DFT results

Ni3Au3Sn2 (Pmm2) by r²SCAN → density of electronic states g(E) within roughly 0.2 eV on either side of the Fermi level 0.555 states/eV per atom
hexagonal close-packed Ti by PET-MAD-S 1.6 (machine-learned potential) → volume per atom 17.4 A^3/atom [experiment: volume 17.66 Å³/atom (diffraction)]
Zn4Fe4CO (Pmmm) by GGA-PBEsol → density ρ 7.035 g/cc, mean NN distance 2.098 Å, cell parameter a 3.825 Å, unit-cell edge length b 3.873 Å, cell parameter along the c axis 8.172 Å, average distance from the Zn site to its 2 nearest neighbors 1.984 Å
InGa2AlAs4 (Cm), -1.5% uniaxial strain along [001] by GGA-PBE → hole effective mass (harmonic mean over directions) 0.112 mₑ
CoPt3GeSi3 (Pm), -1.5% isotropic strain within the (001) plane by rev-vdW-DF2 → calculated band-gap energy 0.00 eV
bcc V, +1.5% isotropic strain within the (110) plane by GGA-PBE → density of electronic states g(E) within roughly 0.2 eV on either side of the Fermi level 1.721 states/eV per atom, Fermi velocity averaged over the Fermi surface 4.015 10⁵ m/s, E_strain 2.955 meV per atom, average in-plane stress (tensile positive) 2.030 GPa
NiSi2 (Fm-3m), +1% biaxial strain in the (111) plane by SevenNet-l3i5 (machine-learned potential) → volume per atom 13.5 A^3/atom [experiment: unstrained NiSi2 (Fm-3m): volume 13.17 Å³/atom (diffraction)]
Ca3AsPO8 (R3m), under uniaxial strain of +2% in the [11-20] direction by HSE06@PBE → calculated band-gap energy 6.34 eV
tetragonal TiCaO3, ε = +2.25% along [100], all other strain components zero by r²SCAN → calculated band-gap energy 2.59 eV [experiment: unstrained TiCaO3 (Pnma): band gap 3.5 eV (approximate value)]
YGaN2 (P3m1), +2.4% biaxial strain in the (0001) plane by GGA-PBEsol → E_strain 7.315 meV per atom, average in-plane stress (tensile positive) 3.224 GPa
Al3GaIn2Sb3As3 (Cm) by GGA-PBEsol → formation energy per atom -0.16 eV/atom
WMoS3Te (P3m1), +3% biaxial strain in the (0001) plane, other dimensions held by PW91 → calculated band-gap energy 0.00 eV
ordered Sr0.5Ca0.5CrF5 (I4/mmm) by PBE+U → calculated band gap on the k-point mesh, which may exceed the true gap (0 if below 0.1 eV) 1.80 eV
Ag3BS3 (R-3c) by SevenNet-0 (machine-learned potential) (remark: doubtful: it relaxed to a cell whose proportions differ from the given one's by over 8%) → formation energy per atom -0.19 eV/atom
HfRh3 (Pm-3m) by GGA-PBE → density of electronic states g(E) within roughly 0.2 eV on either side of the Fermi level 0.853 states/eV per atom, Fermi velocity averaged over the Fermi surface 4.417 10⁵ m/s
ordered CuSe0.5Te0.5 (P-6m2), under uniaxial strain of +1.6% in the [0001] direction by GGA-PBE → density of electronic states g(E) within roughly 0.2 eV on either side of the Fermi level 0.592 states/eV per atom, Fermi velocity averaged over the Fermi surface 6.261 10⁵ m/s
ordered Ge0.4375Si0.5625 (Pm), +1.2% isotropic strain within the (010) plane by PET-OMat-S (machine-learned potential) → volume per atom 22.1 A^3/atom
Al2LuScO6 (P21/c) by SCAN → calculated min. direct gap 3.666 eV
W2MoS6, free-standing 2D crystal by GGA-PBEsol → lowest Γ-point phonon frequency excluding acoustic modes (imaginary reported as negative) 145.2 cm-1
KNaMnF4 (I4mm) by GGA-PBEsol → magnetization M 0.00 μB/atom
HfSi (P63/mmc) by GGA-PBE → density ρ 7.161 g/cc, mean NN distance 2.623 Å, cell parameter a 4.592 Å, cell parameter along the c axis 5.247 Å, minimum pair distance r_min around Hf sites 2.623 Å [experiment: HfSi (FeB type, Pnma): density 10.27 g/cm³]
2H-GaAs by PW91 → calculated min. direct gap 0.164 eV [experiment: GaAs (cubic, F-43m): band gap 1.42 eV (direct)]
wurtzite InN (P63mc) by GGA-PBE → density ρ 6.658 g/cc, mean NN distance 2.183 Å, cell parameter a 3.580 Å, cell parameter along the c axis 5.788 Å, average distance from the In site to its 4 nearest neighbors 2.185 Å [experiment: density 6810 kg/m³, or 6.81 g/cm³ (wurtzite, 300 K), a = 3.54 Å (wurtzite, 298 K)]
CoMgV4O8 (F-43m), on the lattice of CoMgCr4O8 by GGA-PBEsol → mean NN distance 1.939 Å, average distance from the V site to its 6 nearest neighbors 2.012 Å
VNb2N3 (P-6m2), at 16 GPa by LDA → density of electronic states g(E) within roughly 0.2 eV on either side of the Fermi level 0.151 states/eV per atom
NbWMo2S8 (P3m1), +1% biaxial strain in the (0001) plane by PBE+D3(BJ) → cell parameter a 3.218 Å, cell parameter along the c axis 23.94 Å, density ρ 5.608 g/cc, mean NN distance 2.424 Å, shortest bond length from W to its first coordination sphere 2.420 Å, longest W bond length in the first coordination shell 2.420 Å
GaAlPSb (P3m1) by GGA-PBE → elastic constant C44 28.29 GPa
HfY2BaO6 (R32) by GGA-PBEsol → formation energy per atom -3.24 eV/atom
ordered Ge0.2Si0.8C (I-4m2), under uniaxial strain of -1.2% in the [110] direction by GGA-PBEsol → conduction-band effective mass 0.30 mₑ
Si (I4/mmm), started as I4/mmm by r²SCAN → volume per atom 14.0 A^3/atom [experiment: Si (Fd-3m): volume 20.02 Å³/atom (diffraction)]
TaPb2ScO6 (Pmm2), under uniaxial strain of -3% in the [100] direction by SevenNet-0 (machine-learned potential) → E_strain 4.744 meV per atom, axial stress under uniaxial loading (tensile positive) -2.646 GPa
CoRu5 (P-3m1) by WC → volume per atom 13.0 A^3/atom